DFT results

| Compound | Symmetry | Case | Method | Remark | Result | experiment |
|---|---|---|---|---|---|---|
| Tl$_2$Hg$_3$S$_4$ | No. 15 | - | r²SCAN+rVV10 | - | average volume per atom 25.4 Å³/atom | volume = 25.07 Å³/atom (293 K, diffraction) |
| Ti$_2$Ta$_4$Nb$_5$ | No. 2 | - | r²SCAN | - | calculated VBM–CBM gap 0.00 eV | - |
| ZnIn$_2$SnP$_4$ | No. 121 | - | r²SCAN | - | elongation ratio of the Wulff shape 1.05; equilibrium crystal shape (ECS) flatness 1; largest {hkl} Wulff area fraction 47 %; ⟨γ⟩_Wulff 0.79 J/m²; 5 nm particle formation energy -0.164 eV per atom; Wulff crystal sphericity 0.94 | - |
| Hf$_4$SiC$_2$ | No. 63 | - | r²SCAN | - | magnetic moment per atom 0.00 μ_B/atom | - |
| RhPSe | No. 198 | He interstitial | r²SCAN | - | change in the cell's net magnetic moment due to a single helium interstitial 0.00 μ_B | - |
| CrB4 | Pnnm | - | r²SCAN+rVV10 | - | heat of formation -0.28 eV per atom | - |
| CaLaAl (10$\bar{1}$0) | No. 194 | - | r²SCAN | - | work function 2.43 eV | - |
| TiSiO$_4$ | No. 65 | - | HSE | - | magnetic moment per atom 0.00 μ_B/atom | - |
| Y3GaTe2 | I4/mmm | - | r²SCAN | - | average volume per atom 28.5 Å³/atom | - |
| hexagonal InGaO3 | P63/mmc | - | HSE06 with spin-orbit coupling where it matters, at 300 K | - | electron density-of-states effective mass (HSE06) 0.24 m0 | - |
| B20 PdGa | - | - | r²SCAN | - | D$_{calc}$ 9.92 g/cm³; energy above the lowest-energy combination of other phases -75 meV atom⁻¹; atomization energy per atom 4.13 eV per atom; D(E$_F$) 0.26 per eV per atom | - |
| Zr6FeAl2 | P-62m | - | GGA-PBEsol | - | average volume per atom 19.5 Å³/atom | volume = 20.29 Å³/atom (diffraction) |
| Fe$_{17}$Ni$_{12}$ | No. 217 | - | r²SCAN | - | D$_{calc}$ 8.24 g/cm³; energy above the lowest-energy combination of other phases 78 meV atom⁻¹; atomization energy per atom 4.66 eV per atom; D(E$_F$) 0.73 per eV per atom | - |
| Ce$_2$ZnBi$_4$ | No. 115 | - | r²SCAN+rVV10 | - | maximum local magnetic moment 1.03 μ_B; saturation magnetic polarisation J$_s$ 0.00 T; absolute spin polarisation at the Fermi level 5 %; energy by which FM order is favored over the best competing order -8 meV per magnetic atom | - |
| Tl$_2$ZnGeTe$_4$ | No. 121 | - | r²SCAN with spin-orbit coupling | - | E$_g$ (r2SCAN+SOC) 0.40 eV | - |
| Sc$_4$Pd$_3$In | No. 166 | - | r²SCAN | - | calculated VBM–CBM gap 0.00 eV | - |
| ScOBr | No. 59 | - | optB86b-vdW | - | D$_{calc}$ 3.85 g/cm³; energy above the lowest-energy combination of other phases -32 meV atom⁻¹ | - |
| β-B4CuO7 | - | - | r²SCAN+U | - | incompressibility 227 GPa | - |
| GaGeSe | R-3m | - | r²SCANh | - | magnetic moment per atom 0.00 μ_B/atom | - |
| AgAlSiSe$_4$ (001) | No. 82 | - | r²SCAN+rVV10 | - | γ$_{surf}$ 0.41 J/m² | - |
| NaCaMgAlSi$_4$O$_{12}$ | No. 5 | - | HSE | - | calculated VBM–CBM gap 7.20 eV | - |
| rhombohedral CdSnO$_3$ | - | - | r²SCAN+rVV10 | - | shear modulus 51 GPa; E 137 GPa | - |
| Sr$_8$CrHf$_7$N$_{16}$ (100) | No. 12 | - | r²SCAN | - | γ$_{surf}$ 0.65 J/m² | - |
| rock-salt TiN (100) | No. 225 | sites: 1 | RPA, on RPBE's structures | - | RPA adsorption energy of F -1.51 eV | - |
| Fe2Co13 | C2/m | (110) surface | r²SCAN | - | γ$_{surf}$ 2.71 J/m² | - |
| MnTa4C2S4 | P2/m | - | HSE | - | calculated VBM–CBM gap 0.00 eV | - |
| Zn$_{16}$GeSi$_7$O$_{32}$ | No. 82 | - | r²SCANh | - | calculated VBM–CBM gap 4.27 eV | - |
| AgCuCdSiTe$_4$ (102) | No. 82 | - | HSE06, as a correction to r²SCAN+rVV10 | a learned potential puts a cut that couldn't be used 0.06 J/m² lower | depth of the HSE06 conduction band edge below the vacuum level at the most stable surface 3.92 eV | - |
| Sb$_2$AsSe$_2$ | No. 12 | - | an optimally tuned hybrid (PBE-based) | - | tuned short-range Fock exchange fraction α 21.1 %; second central moment of the Wannier function used in the tuning procedure 6.00 Å² | - |
| K$_3$Ag$_3$As$_2$ | No. 166 | - | a fit to the RPA's screening (on r²SCAN's bands) | - | screening wave vector 1.16 Å⁻¹ | - |
| HgAl$_2$Se$_2$ | No. 166 | - | rev-vdW-DF2 | - | heat of formation -0.56 eV per atom | - |
| In$_5$P$_3$Te$_3$ | No. 8 | - | r²SCAN+rVV10 | - | heat of formation -0.36 eV per atom | - |